Simulation summary

| crystal | symmetry | functional | remark | E_form [eV/atom] | expt. |
|---|---|---|---|---|---|
| B1 Re3 | #63 | r2SCAN, corrected for spin-orbit coupling | - | -0.2 | - |
| rhombohedral SbI3 | #148 | revPBE | it relaxed far from the starting structure | -0.4 | formation enthalpy = -100.4 kJ/mol (hexagonal, 298 K) |
| C15 ScNi2 | - | revTPSS | - | -0.5 | formation enthalpy = -129 kJ/mol (give or take 0.024, by direct synthesis calorimetry) |
| yellow-phase CsSnI3 | Pnma | r2SCAN+D4 | - | -1.1 | - |
| α-MoO3 | #62 | r2SCAN+D4 | - | -2.1 | formation enthalpy = -770 kJ/mol (298 K) |
| Sr(NO3)2 | Pa-3 | r2SCAN+D3 | - | -1.2 | formation enthalpy = -233.8 kcal/mol (298 K) |
| EuVO4 | I41/amd | r²SCAN | - | -3.0 | - |
| B1 Co1 | #62 | r2SCAN+D4 | - | -0.3 | - |
| CrB-type NiB | - | B3LYP | - | -0.1 | formation enthalpy = -46 kJ/mol (quoted from thermochemical reference data) |
| B6 K1 | #221 | r2SCANh | - | -0.1 | - |
| Al2 Fe3 Si4 | #63 | r2SCAN+D4 | - | -0.3 | - |
| Os1 Se2 | #205 | PBEsol | - | -0.2 | formation enthalpy = -120.1 kJ/mol (cubic, 298 K) |
| scheelite-type BaMoO4 | #88 | PBE0 | - | -2.6 | formation enthalpy = -1550 kJ/mol (scheelite, tetragonal, powder, 298.15 K, solution calorimetry) |
| orthorhombic CsPbBr3 | Pnma | revTPSS | - | -1.4 | - |
| Sr3Cu2Sc2O5S2 | I4/mmm | BLYP | - | -2.5 | - |
| AlB2-type LuB2 | #191 | HSE06+D3 | - | -0.8 | - |